DFT-HSE06 predicts that Ag substituting for Bi in Ti6ZnBi [P-6m2] (1 in 6) has a near-Fermi-level density of states (DOS, window half-width ≈ 0.4 eV) of 0.614 states/eV per atom.
HSEsol predicts that an Ag_Au center in Y2AuZn [No. 123] (1/8 substitution) has a near-Fermi-level density of states (DOS, window half-width ≈ 0.4 eV) of 0.507 states/eV per atom.
DFT (LDA) gives In3AlP2Sb2 [No. 35] (remark: doubtful: it includes the strain energy of another functional's geometry) a formation energy of -0.1 eV/atom.
rMS-RPBEl gives Rb substituting for Ba in BaTeSe2 [P4mm] (1 in 8) a near-Fermi-level density of states (DOS, window half-width ≈ 0.4 eV) of 0.264 states/eV per atom.
DFT-r2SCAN predicts that InCoTiSe3 [No. 11] has a near-Fermi-level density of states (DOS, window half-width ≈ 0.4 eV) of 0.316 states/eV per atom, a near-EF spin polarization of -23.86 % and a highest spin magnetic moment among all atomic sites of 1.588 Bohr magnetons.
DFT-r2SCAN gives a neutral Se interstitial in Cd3Zn2SSe4 [Cm] (30-atom cell) a maximum host-atom displacement Δr_max of 1.033 Å.
r²SCAN+SOC gives a V_Y⁰ center (next to 2 As, 1 Ga and 3 Se) in Y6GaAs2Se3 [No. 12] (36-atom supercell, referenced to the pure elements) (remark: doubtful: it includes the strain energy of another functional's geometry) an energy of formation of 3.4 eV.
DFT-HSE06 gives the (0001) MgAg3 surface [No. 194] (film 9.5 angstroms in thickness) a calculated band-gap energy of 0.0 eV.
DFT-HSE06 gives a Pb_Tl center in PdTl2F6 [No. 164] (1/6 substitution) (remark: doubtful: two programs disagree under PBEsol) a cell parameter along the c axis of 5.112 Å.
DFT-PBEsol gives a Cd_Al center in ScRhGaAl4 [No. 123] (1/16 substitution) a ΔE_sub of 0.7 eV.
Experimentally, CsCdCl3 (P63/mmc) has an optical gap of 4.75 eV (optical absorption). r²SCANh gives cubic CsCdCl3 [Pm-3m] a calculated largest gap near EF of 3.202 eV and a calculated HOMO-LUMO gap of 3.202 eV.
DFT-PBEsol gives an Al_Sn center (site 1 of 3) in Bi2Sn3As6 [No. 8] (1/9 substitution) a ΔE_sub of 0.0 eV.
SOGGA predicts that AgCuAl2Te4 [No. 121] has a bulk modulus K of 56 GPa.
rVV10 predicts that Bi4Sb2Se4Te5 [No. 8] (remark: doubtful: the gap is so narrow that the bands may be crossed or inverted) has a calculated band-gap energy of 0.1 eV.
DFT (LDA) gives the (101) Ca3W2N6 surface [No. 139] (film 3.8 angstroms in thickness) a valence band maximum below the vacuum level of 4.7 eV.
rMS-RPBEl gives the (010) ZrTiN surface [No. 59] (film 10.3 angstroms in thickness) a near-Fermi-level density of states (DOS, window half-width ≈ 0.2 eV) of 0.715 states/eV per atom.
r²SCAN+D3(BJ) gives TaOCl2Br [No. 12] a length of lattice vector a of 13.10 Å, a unit-cell parameter b of 3.802 Å and a cell parameter along the c axis of 11.34 Å.
HSE06+D3 predicts that a sheet of ZrSSe [No. 10] (4-layer slab) has a valence band maximum below the vacuum level of 6.5 eV.
DFT-PBEsol gives a Sb_Bi center in a sheet of MgZnBi (1/8 substitution) (remark: doubtful) a WF of 4.0 eV.
DFT-r2SCAN predicts that a V_Co⁰ center (site 2 of 2) in Co2Pt [No. 62] (supercell size: 24 atoms) has an avg. 1NN radial relaxation around the defect (+ outward, − inward) of -0.012 Å and a maximum host-atom displacement Δr_max of 0.137 Å.
DFT-PBEsol predicts that MnIr5 [No. 65] has an atomic volume of 14 Å³/atom.
rev-vdW-DF2 predicts that InGaS2 [No. 12] has a bulk modulus K of 30 GPa.
mBEEF gives ZnGa3Al12 [No. 123] a near-Fermi-level density of states (DOS, window half-width ≈ 0.4 eV) of 0.356 states/eV per atom.
DFT-r2SCAN predicts that the (10-10) CrRh5 surface [No. 189] (film 4.0 angstroms in thickness) has a magnetic moment of 0.3 μB/atom.